DFT results

Cu<sub>2</sub>ScCaSi<sub>2</sub> [No. 164], using the CaScCu<sub>2</sub>Ga<sub>2</sub> cell parameters / DFT-PBEsol / calculated E<sub>gap</sub>: 0.00 eV
ZnCu<sub>2</sub>Pd<sub>2</sub> [No. 139], using the Pd<sub>2</sub>Au<sub>2</sub>Zn cell parameters / optB88-vdW / calculated E<sub>gap</sub>: 0.00 eV
Pt<sub>3</sub>O<sub>8</sub> [No. 148] / r²SCAN+D3(BJ)-ATM / calculated E<sub>gap</sub>: 0.00 eV
RuMoTi<sub>2</sub>N<sub>2</sub> [No. 44] / DFT-r2SCAN / calculated E<sub>gap</sub>: 0.00 eV
Pt<sub>3</sub>ZrS<sub>8</sub> [No. 164] / HSE03 / calculated E<sub>gap</sub>: 0.61 eV
GeSi<sub>2</sub> [No. 164], pressure: 1 GPa / B3PW91 / calculated E<sub>gap</sub>: 1.58 eV
Rb4RhO4 [C2/m] / SCAN0 / calculated E<sub>gap</sub>: 3.47 eV
VRh [Pm-3m] / DFT-HSE06 / calculated E<sub>gap</sub>: 0.00 eV
ordered MgS<sub>0.2</sub>Se<sub>0.8</sub> [No. 71] / r²SCAN-L / calculated E<sub>gap</sub>: 2.31 eV
IrBaSiO<sub>6</sub> [No. 149], ε_[11-20] = +1%, uniaxial / DFT-HSE06 (remark: doubtful) / calculated E<sub>gap</sub>: 0.95 eV
LaZn3Si [Fmm2] / DFT (LDA) / calculated E<sub>gap</sub>: 0.00 eV
Ba3SnO4 [I4/mmm] / DFT-r2SCAN / calculated E<sub>gap</sub>: 0.00 eV
HfHgCl<sub>6</sub> [No. 148], ε_[0001] = +4.5%, uniaxial / DFT-PBEsol / calculated E<sub>gap</sub>: 2.10 eV
CaKAs [No. 129] / DFT-HSE06 / calculated E<sub>gap</sub>: 2.02 eV
Cu<sub>4</sub>PtTi [No. 216], shear strain of +3% between the [110] and [001] directions / DFT-PBEsol / calculated E<sub>gap</sub>: 0.00 eV
IrTi<sub>5</sub> [No. 123] / HISS+SOC / calculated E<sub>gap</sub>: 0.00 eV
ordered SnS<sub>0.4</sub>Te<sub>0.6</sub> [No. 12], using the Ge<sub>5</sub>S<sub>2</sub>Te<sub>3</sub> cell parameters / DFT-HSE06 / calculated E<sub>gap</sub>: 0.00 eV
NiZrGe [No. 129] / PBEsol+DMFT / calculated E<sub>gap</sub>: 0.00 eV
MgIn<sub>2</sub>S<sub>4</sub> (magnesium indium sulfide) [No. 111] / vdW-DF / calculated E<sub>gap</sub>: 1.55 eV
AlPt<sub>5</sub>Ge [No. 123] / DFT-HSE06 / calculated E<sub>gap</sub>: 0.00 eV
manganese aluminum boride MAB phase [No. 65], (001)-plane biaxial strain: +3% / HSEsol / calculated E<sub>gap</sub>: 0.00 eV [experimental value: unstrained Mn2AlB2 (Cmmm): band gap 0 eV (metallic, no gap)]
Pb<sub>6</sub>S<sub>3</sub>SeTe<sub>2</sub> [No. 12], shear strain of +1.8% between the [010] and [100] directions / DFT-PBEsol / calculated E<sub>gap</sub>: 0.28 eV
ScSr<sub>2</sub>O<sub>3</sub>Cl [No. 129], ε_[110] = +1.5%, uniaxial / r²SCANh / calculated E<sub>gap</sub>: 5.40 eV
ordered Si<sub>0.5</sub>Ge<sub>0.5</sub> [No. 4] / DD-r²SCANH / calculated E<sub>gap</sub>: 1.33 eV [experimental value: Si0.5Ge0.5 (alloy, amorphous): optical gap 1.45 eV (film, hydrogenated a-Si,Ge:H, about 50 at.% Ge, glow discharge, Tauc plot)]
chalcopyrite CuGaS2 [I-42d] / SCAN+rVV10 / calculated E<sub>gap</sub>: 1.21 eV [experimental value: band gap 2.4 eV]
InGaSTe [Pm] / DFT-HSE06 / calculated E<sub>gap</sub>: 1.38 eV
Bi<sub>2</sub>Ag<sub>5</sub>Cs [No. 156] / TASK / calculated E<sub>gap</sub>: 0.00 eV
ordered Zr<sub>0.5</sub>Hf<sub>0.5</sub>Ru [No. 123] / WC / calculated E<sub>gap</sub>: 0.00 eV
Zn<sub>5</sub>Mg<sub>2</sub>Se<sub>7</sub> [No. 160], using the Mg<sub>2</sub>Zn<sub>5</sub>S<sub>7</sub> cell parameters / CAM-B3LYP / calculated E<sub>gap</sub>: 5.90 eV
Ag2Ga2SSe3 [C2] / DFT-PBEsol / calculated E<sub>gap</sub>: 0.46 eV
ScZrAg4Ga2 [P-6m2], on the lattice of ScZrPd4Ga2 / HSEsol / calculated E<sub>gap</sub>: 0.00 eV
CaLaPd2As2 [P-3m1], +3.6% uniaxial strain along [11-20], other dimensions held / OFR2 / calculated E<sub>gap</sub>: 0.00 eV